Simulation summary

With r2SCAN, we obtain for CsYCd2Se4 (P3m1) an enthalpy of formation of -1.38 eV atom⁻¹.

Calculations on ErNiAl4 (Cmcm) with r2SCAN yield a volume per atom of 16.8 Å³ per atom.

Calculations on Co4InSe4 (Cmmm) with r2SCAN yield a maximum local magnetic moment of 2.07 Bohr magnetons, a net magnetization of 0.00 T, a magnitude of the spin polarization at the Fermi level of 0.0 % and an energy gain of the FM state over the most stable alternative spin configuration of -28 meV per magnetic atom.

Calculations on HoIn3 (Pm-3m) with r2SCAN yield a bulk elastic modulus of 63 GPa.

Calculations on PbHf(BO3)2 (R-3) with HSE06 yield a calculated Eg (direct) of 5.77 eV.

Calculations on AgAl5Se8 (P-42m) with r2SCAN yield a calculated bandgap of 1.80 eV.

With r2SCAN, we obtain for PaPtGa (Pnma) a crystallographic density Dx of 14.00 g/cm³, a formation energy with respect to competing phases of 6 meV/atom, a cohesive energy per atom of 5.88 eV atom⁻¹ and a total DOS at the Fermi energy of 0.43 per eV per atom.

Calculations on BaCu2ThTe4 (C2/m) with DD-r2SCANH with spin-orbit coupling yield an excess of the smallest direct bandgap over the fundamental bandgap at the DD-r2SCANH level of 0.27 eV.

With HSE06, we obtain for Rb2AuInI6 (P1) a calculated bandgap of 2.58 eV.

Calculations on Be5W2N6 (P3m1) with PBE yield a crystallographic density Dx of 7.77 g/cm³ and a cohesive energy per atom of 6.02 eV atom⁻¹.

Calculations on Pb2PdCl6 (P21/c) with HSE06+D3 yield a volume per atom of 24.9 Å³ per atom.

Calculations on ZnMnGa4Se8 (P-4) with PBEsol+DMFT at 600 K, paramagnetic yield a largest equal-time local moment along one axis in DMFT of 4.80 Bohr magnetons, a maximum persistent local magnetic moment along one axis in the paramagnetic state (DMFT) of 4.8 Bohr magnetons and an Eg (DMFT, paramagnetic) of 1.8 eV.

With r2SCAN+D4, we obtain for Sb2OCl8 (P-1) a crystallographic density Dx of 2.96 g/cm³ and a formation energy with respect to competing phases of 113 meV/atom.

Calculations on BiSF (P213) with PBE yield a total magnetic moment per atom of 0.00 Bohr magnetons per atom.

With the Hubbard-I limit (on PBEsol, with multiplets scaled to measurement), we obtain for SmMgSn2 (P4/mmm) an energy of the unoccupied 4f level above the Fermi level of 0.79 eV and a mean lanthanide oxidation state in the Hubbard-I limit of 3.

With r2SCAN, we obtain for Lu3Ru9Ge2B4 (P6/mmm) a volume per atom of 14.1 Å³ per atom.

Calculations on Th3TlN (Pm-3m) with r2SCAN yield a volume per atom of 25.1 Å³ per atom.

Calculations on RbLaOs2O7 (P4/mmm) with r2SCAN yield a total magnetic moment per atom of 0.00 Bohr magnetons per atom.

With PBE, we obtain for Zr2Rh (I4/mcm) a total magnetic moment per atom of 0.00 Bohr magnetons per atom.

With r2SCAN, we obtain for GdNb4C5 (R-3m) a modulus of rigidity (G) of 183 GPa and a Young's modulus of 446 GPa.

Calculations on BaAl2O4 (P6322) with AFQMC on cohesion (against r2SCAN) yield an AFQMC correction to E_coh of -0.04 eV atom⁻¹.

Calculations on Ba3Y2O6 (I4/mmm) with r2SCAN yield a total magnetic moment per atom of 0.00 Bohr magnetons per atom.

Calculations on U3VSb5 (P63/mcm) with r2SCAN+rVV10 yield a maximum local magnetic moment of 2.45 Bohr magnetons, a net magnetization of 0.51 T, a magnitude of the spin polarization at the Fermi level of 68 % and an energy gain of the FM state over the most stable alternative spin configuration of 9 meV per magnetic atom.

Calculations on MnCl3 (C2/c) with r2SCAN+U+rVV10 yield an enthalpy of formation of -1.19 eV atom⁻¹.

With r2SCAN, we obtain for LiRh2As (Fm-3m) a crystallographic density Dx of 9.41 g/cm³, a formation energy with respect to competing phases of -36 meV/atom, a cohesive energy per atom of 4.40 eV atom⁻¹ and a total DOS at the Fermi energy of 0.35 per eV per atom.

With r2SCAN, we obtain for KNaBi2O4 (C2) a volume per atom of 17.8 Å³ per atom.

Calculations on Re5Os3Pd4 (R3m) with r2SCAN yield a crystallographic density Dx of 18.32 g/cm³, a formation energy with respect to competing phases of 10 meV/atom and a total DOS at the Fermi energy of 0.81 per eV per atom.

Calculations on KZrF5 (P4/mmm) with HSE06 yield a volume per atom of 19.6 Å³ per atom. Measurements on KZrF5 (P-1) find a volume of 13.64 Å³/atom (293 K, diffraction).

Calculations on NaLaO2 (C2/c) with r2SCAN yield a total magnetic moment per atom of 0.00 Bohr magnetons per atom.

With r2SCAN, we obtain for Lu2Pd2Pb (P4/mbm) a bulk elastic modulus of 97 GPa.

Calculations on SrVN2 (P4/nmm) with r2SCAN yield a calculated bandgap of 0.31 eV.

With PET-OMat, harmonic, on a structure that the potential relaxed and DFT didn't, we obtain for GdPdAs (R3m) a frequency of the softest zone-centre optic mode with a machine-learning interatomic potential (negative when imaginary) of 30 cm⁻¹, a maximum phonon frequency at Γ from a machine-learned interatomic potential (no NAC) of 203 cm⁻¹, a lowest phonon frequency at cell-doubling wavevectors from a machine-learning potential (negative if imaginary) of 16 cm⁻¹, a MLIP minimum phonon frequency ω_min (negative if imaginary, otherwise 0) of 0 cm⁻¹, a highest phonon wavenumber calculated with a machine-learning force field of 225 cm⁻¹ and an average vibrational frequency calculated with a machine-learned force field of 116 cm⁻¹.